Calculated properties

SG4 predicts that a neutral Ge-site vacancy (V_Ge) (site 1 of 3) in monoclinic Ge3Sb2Se2Te4 in Cm (33-atom cell, from the pure elements) (remark: doubtful: it includes the strain energy of another functional's geometry) has a defect formation enthalpy ΔHf of 0.78 eV. WC predicts that the (11-20) face of trigonal Sr2Ca4La in P3m1 (3.9 Å film) (remark: doubtful: it includes the strain energy of another functional's geometry) has a surface energy of 0.77 J m⁻². DFT (r2SCAN) gives the (11-20) face of hexagonal Y2CS in P63/mmc (9.2 Å film) an E_vac − E_CBM of 2.97 eV. DFT (r2SCAN) predicts that the (10-10) surface of Ca2RhZn3 in P63/mmc (4.6 Å film) has a surface energy of 0.80 J m⁻². mBEEF predicts that Mn replacing Ir (Mn_Ir) in cubic Nb3Ir in Pm-3n (1 in 8) has a mean density of states in a window of roughly ±0.4 eV centred on EF of 0.673 states/eV per atom. BEEF-vdW predicts that rhombohedral Ta6VC7 in R-3m has a mean density of states in a window of roughly ±0.4 eV centred on EF of 0.368 states/eV per atom. N12 gives Mg replacing Sn (Mg_Sn) in pyrite-type SnO2 (1 in 16) an energy of substitution of 1.95 eV. hybrid DFT (HSE06) predicts that tetragonal K4Ru2OCl10 in I4/mmm (remark: doubtful: the cells may be in different spin or electronic states, so their differences needn't come from the stated change) has a calculated widest gap in the density of states around EF of 1.637 eV and a calculated energy gap between occupied and unoccupied states of 1.585 eV. DFT (r2SCAN) gives the (11-20) face of trigonal LaLuO3 in P3m1 (3.7 Å film) an average distance from each atom to its closest neighbor of 2.151 angstrom, a geometric slab thickness excluding atomic radii of 2.584 angstrom and a smallest interatomic separation of 2.111 angstrom. hybrid DFT (HSE06) gives a neutral W-site vacancy (V_W) (next to 2 Ta and 6 W) in tetragonal TaW8 in I4/mmm (27-atom cell, Ta-rich) (remark: doubtful: it includes the strain energy of another functional's geometry) a defect formation enthalpy ΔHf of 4.48 eV. r2SCAN-L gives a neutral Si-site vacancy (V_Si) in cubic Co3Si in Fm-3m (32-atom cell, Co-rich) (remark: doubtful: it includes the strain energy of another functional's geometry) a defect formation enthalpy ΔHf of 1.63 eV. hybrid DFT (HSE06) gives tetragonal MgNi2Ga in P4/mmm a calculated bandgap energy of 0.00 eV. hybrid DFT (HSE06) predicts that orthorhombic RbKAu2 in Amm2 (remark: doubtful) has a calculated Eg^dir of 0.349 eV. r2SCAN+rVV10 predicts that Mg replacing Co (Mg_Co) in rhombohedral La2CoAlO6 in R-3 (1 in 4) has a total spin moment ms of the cell of 13 Bohr magnetons and a maximum local spin moment of 3.127 Bohr magnetons. SevenNet-l3i5 (machine-learned potential) predicts that Pd2SnPbF12 in R-3m has an average volume per atom of 13.5 Å^3/atom. DFT (r2SCAN) predicts that Sb replacing Sn (Sb_Sn) in cubic V6SnGe in Pm-3 (1 in 4) has a mean density of states in a window of roughly ±0.4 eV centred on EF of 1.210 states/eV per atom. DFT (PBEsol) gives monoclinic Pt6Pd6S23Cl in Cm a calculated widest gap in the density of states around EF of 0.430 eV and a calculated energy gap between occupied and unoccupied states of 0.000 eV. DFT-LDA predicts that H replacing O (H_O) in scheelite-type ZrSiO4 (1 in 16) (remark: doubtful: it includes the strain energy of another functional's geometry) has an energy of substitution of 6.46 eV. hybrid DFT (HSE06) gives SrY2F8 in C2/m a length of lattice vector a of 6.911 angstrom, a b-axis length of 10.27 angstrom, a cell length c of 4.221 angstrom, a crystallographic density Dx of 4.722 g/cm3, an average distance from each atom to its closest neighbor of 2.284 angstrom and an angle β between the conventional lattice vectors a and c of 101.4 °. hybrid DFT (HSE06) predicts that orthorhombic CuMoO4 in Cmcm (remark: doubtful) has a reciprocal of the direction-averaged inverse hole effective mass of 3.579 mₑ. Measurements on BiI (C2/m) find a band gap of 0.17 eV (roughly, a direct gap, at 80 K, by angle-resolved photoemission, on a single crystal). r2SCAN+D3(BJ) predicts that triclinic BiI in P-1 has a calculated widest gap in the density of states around EF of 0.922 eV and a calculated energy gap between occupied and unoccupied states of 0.922 eV. HSE03 gives Mn substituting for Pd (site 3 of 4) in Pd20Te7 in R-3 (1 in 20) a mean density of states in a window of roughly ±0.4 eV centred on EF of 0.358 states/eV per atom, a spin polarization around the Fermi energy of -1.59 %, a total spin moment ms of the cell of 4.676 Bohr magnetons and a maximum local spin moment of 4.533 Bohr magnetons. hybrid DFT (HSE06) predicts that Sb replacing Se (Sb_Se) (site 2 of 3) in a sheet of CuNb2Se6 (1 in 18) has a mean density of states in a window of roughly ±0.4 eV centred on EF of 0.282 states/eV per atom. hybrid DFT (HSE06) predicts that the (001) surface of BaMgO2 in Pnma (12.0 Å film) has a calculated Eg^dir of 4.314 eV. SevenNet-l3i5 (machine-learned potential) gives Bi substituting for Sn (site 2 of 3) in La2Pt3AgSn4 in P-4m2 (1 in 16) an energy of substitution of 0.62 eV. DFT (r2SCAN) gives tetragonal TiNi2Cu in P4/mmm a mean density of states in a window of roughly ±0.4 eV centred on EF of 0.456 states/eV per atom. DFT (r2SCAN) predicts that B substituting for N in Hf2InN in R-3m (1 in 7) has a mean density of states in a window of roughly ±0.4 eV centred on EF of 0.346 states/eV per atom. DFT (r2SCAN) gives Heusler HfPd2Sn in Fm-3m a ΔHf of -0.71 eV per atom. MACE-MPA-0 (machine-learned potential) gives orthorhombic Nb3As2P in Imm2 a polycrystalline shear modulus in the Voigt-Reuss-Hill approximation of 99.53 GPa, a polycrystalline Young's modulus (Hill) of 255.0 GPa, a νH of 0.281, a longitudinal sound velocity vl (polycrystalline) of 6.571 km s⁻¹, a transverse wave speed cT in a polycrystalline solid of 3.627 km s⁻¹ and a Debye temperature derived from elastic moduli of 469.7 K. mBEEF gives TaNbZn2 in P4mm an average volume per atom of 16.5 Å^3/atom. DFT (PBEsol) predicts that the (100) face of monoclinic Nb2NiGe2 in C2/m (17.1 Å film) has a mean density of states in a window of roughly ±0.2 eV centred on EF of 0.469 states/eV per atom. r2SCAN+rVV10+SOC gives the (001) face of tetragonal Ta2WC3 in I4/mmm (13.2 Å film) (remark: doubtful: it includes the strain energy of another functional's geometry) a surface energy of 1.69 J m⁻².